First-principles data

AgGa3AsPSe2 (Pmm2), 1 + 1 superlattice by r²SCAN → heat of formation -0.49 eV/atom
monoclinic AuAgBa4O4F2 (C2/m) by r²SCAN → heat of formation -2.50 eV/atom
triclinic Sr2Sb2O4BrCl (P-1), superlattice, 2/2 stacking by MACE-MPA-0 (machine-learned potential) → heat of formation -2.19 eV/atom
tetragonal IrRu2Hf3 (P4/mmm) by r²SCAN → heat of formation -0.89 eV/atom
trigonal MoCrCN (P-3m1) by PET-OMat-S (machine-learned potential) → heat of formation -0.30 eV/atom
monoclinic AuAgGeO2 (C2/c) by SevenNet-l3i5 (machine-learned potential) → heat of formation -0.51 eV/atom
neptunyl fluoride (NpO2F2), sheet by rev-vdW-DF2 → heat of formation -3.01 eV/atom
monoclinic InAlK2Sb2 (P2/m), superlattice, 2/2 stacking by SG4 (remark: doubtful: it includes the strain energy of another functional's geometry) → heat of formation -0.24 eV/atom
cubic Laves phase lanthanum dialuminide (Fd-3m) by r²SCAN → heat of formation -0.55 eV/atom; vs expt.: formation enthalpy -150.7 kJ/mol
cubic NbRuBa2O6 (Fm-3m) by r²SCAN → heat of formation -2.74 eV/atom
rhombohedral Ca2LiNaCl6 (R3), superlattice, 2/2 stacking by MACE-MPA-0 (machine-learned potential) → heat of formation -2.27 eV/atom
tetragonal Au2TaMg (P4/mmm) by WC (remark: doubtful: it includes the strain energy of another functional's geometry) → heat of formation -0.31 eV/atom
tetragonal ScSeF (P4/nmm) by PBEsol → heat of formation -2.63 eV/atom
NaLiPbGeBr3Cl3 (R3), 1 + 1 superlattice by PBEsol → heat of formation -1.27 eV/atom
tetragonal InPt2Mg (P4/mmm) by r²SCAN → heat of formation -0.75 eV/atom
tetragonal InPtBaGe2 (I4mm) by PBEsol → heat of formation -0.64 eV/atom
rhombohedral AlZn2Ca4 (R-3m) by TM (remark: doubtful: it includes the strain energy of another functional's geometry) → heat of formation -0.07 eV/atom
KNbO3 (Amm2) by RPA@r2SCAN → heat of formation -2.70 eV/atom; vs expt.: formation enthalpy -1336 kJ/mol (orthorhombic perovskite, powder, 298 K, oxide melt solution calorimetry with thermochemical cycle)
tetragonal PbPtPdYb (P4/mmm), superlattice, 1/1 stacking by rVV10+SOC → heat of formation -0.52 eV/atom
trigonal ZnHg5SeSTe4 (P3m1), superlattice, 2/2 stacking by r²SCAN → heat of formation -0.25 eV/atom
rhombohedral Cu3KCs2AsP (R3m) by MACE-MPA-0 (machine-learned potential) → heat of formation -0.24 eV/atom
hexagonal Ag2Mg3Sr (P6/mmm) by LAK (remark: doubtful: it includes the strain energy of another functional's geometry) → heat of formation -0.13 eV/atom
VC (P63/mmc) by LDA (remark: doubtful: it includes the strain energy of another functional's geometry) → heat of formation -0.22 eV/atom; vs expt.: VC (B1, Fm-3m): formation enthalpy -105.1 kJ/mol (298 K)
trigonal CdZnSn2Te4 (P3m1), superlattice, 2/2 stacking by LDA → heat of formation -0.16 eV/atom